Computed values

Task: estimate the MS2 result for rhombohedral Ag3AuSe2 (silver gold selenide) (R32).
Answer: calculated bandgap energy 0.87 eV
Experiment gives Ag3AuSe2 (I4132) a band gap of 0.9 eV (powder, diffuse reflectance).

Task: estimate the DD-PBE0 result for rhombohedral B2O6SiSr (R-3).
Answer: calculated bandgap energy 9.35 eV

Q: What does N12 give for Ga5PAsSb3 (R3m)?
A: The calculated bandgap energy is 0.00 eV.

Q: What does HSE03 give for monoclinic RbKO6 (rubidium potassium oxide) (C2/m)?
A: The calculated bandgap energy is 0.00 eV.

Task: estimate the HSE06 result for rutile-type O2Os (shear strain of +5.4% between the [110] and [001] directions).
Answer: calculated bandgap energy 0.00 eV

Q: What does HSE06 give for hexagonal Cu-Ag compound CuAg (P-6m2)?
A: The calculated bandgap energy is 0.00 eV.

Task: estimate the OFR2 result for Y4GaAs5 (Imm2).
Answer: calculated bandgap energy 1.36 eV

Task: estimate the optB86b-vdW result for triclinic PS2Te (P1).
Answer: calculated bandgap energy 0.83 eV

Task: estimate the vdW-DF-cx result for cubic AgBrI3Na3 (Pm-3m).
Answer: calculated bandgap energy 0.92 eV

Q: What does rVV10 give for triclinic Al2Ge4O11 (P-1) (keeping the Al2Si4O11 lattice) (remark: doubtful)?
A: The calculated bandgap energy is 1.79 eV.

Task: estimate the LDA result for cubic F6Rb2Se (Fm-3m).
Answer: calculated bandgap energy 4.02 eV

Q: What does r2SCAN give for rhombohedral AcCsSeTe (R3m) (-2.4% axial strain in the [0001] direction)?
A: The calculated bandgap energy is 2.36 eV.